First-principles data

[r2SCAN] Pb3CuHf5 [P63/mcm], Ta_Hf (8-fold site), 5% Ta: lattice parameter a = 8.647 Å, lattice constant c = 5.835 Å, ⟨dNN⟩ (dopant site, 8-fold coordination) = 2.994 Å, relative change in volume per atom = -0.665 %
[r2SCAN+rVV10] SrLaAu3 [Cmcm], (001) surface, 4.6 Å film (remark: doubtful: it includes the strain energy of another functional's geometry): surface energy = 1.03 J m-2
[PBEsol] Ta2TiCr2C5 [R3m], Nb_Ti, 1 in 4 (remark: not the ground state; doubtful: two programs disagree under PBEsol): total magnetization of the cell = 7.795 μB
[SevenNet-0 (machine-learned potential)] CdNaRbTeSe [Ama2]: V/N = 34.6 Å³/atom
[HSE06+D3(BJ)] HfPt4S2Se8 [P-3m1], neutral S vacancy, 45-atom cell: calculated HOMO-LUMO energy gap ΔEHL = 0.196 eV, calculated widest gap in the density of states around EF = 0.202 eV
[BEEF-vdW] Mn6Co6WGe5 [Cm], close pair: density of electronic states g(E) within roughly 0.4 eV on either side of the Fermi level = 0.864 states/eV per atom, spin polarization near EF = -8.37 %, total magnetization of the cell = 27.57 μB, largest local magnetic moment (spin contribution) = 2.772 μB
[PBEsol] TcKRb2O4 [I-4], (100) slab, 15.8 Å film: CBM depth below vacuum = 2.58 eV
[HSE06] Ga2InPAs2 [Cm], Te_As (next to 3 Ga and 1 In), 1 in 12: calculated widest gap in the density of states around EF = 1.034 eV, calculated HOMO-LUMO energy gap ΔEHL = 0.000 eV
[r2SCAN] TiHf2GeO8 [P2], V_Hf⁰ (site 2 of 2), 36-atom cell (remark: doubtful: two programs disagree under PBEsol): total magnetization of the cell = 4 μB
[HSE06] lanthanum cobalt phosphide oxide (LaCoPO) [P4/nmm]: density of electronic states g(E) within roughly 0.2 eV on either side of the Fermi level = 0.163 states/eV per atom, spin polarization near EF = 34.82 %, largest local magnetic moment (spin contribution) = 0.748 μB [experimental value: ordered moment = 0.295 μB (powder, for Co, dc magnetisation in the ferromagnetic phase)]
[HISS] Bi4Rh2Mg [R-3m], (10-11) slab, 3.9 Å film: density of electronic states g(E) within roughly 0.2 eV on either side of the Fermi level = 0.508 states/eV per atom
[r2SCAN] antimony thiophosphate (SbPS4) [C2221]: effective mass of electrons = 0.60 m0
[r2SCAN] Sc5CO5 [C2/m], V_O⁰ (site 3 of 3), 33-atom cell: density of electronic states g(E) within roughly 0.4 eV on either side of the Fermi level = 0.201 states/eV per atom
[PBEsol+DMFT] Sn4Cu6Pd5Co [Fmmm]: maximum PM-phase persistent d-shell moment = 1.139 μB, largest instantaneous d-electron local moment = 1.655 μB, quasiparticle mass renormalization = 1.942
[SCAN+rVV10] ScBa2AsO6 [Fm-3m], Ge_As, 1 in 4 (remark: doubtful): total magnetization of the cell = 0.330 μB, largest local magnetic moment (spin contribution) = 0.028 μB
[HSE06] NiPdPtFe [I-4m2], (100) slab, 5.7 Å film: density of electronic states g(E) within roughly 0.2 eV on either side of the Fermi level = 0.308 states/eV per atom, largest local magnetic moment (spin contribution) = 3.696 μB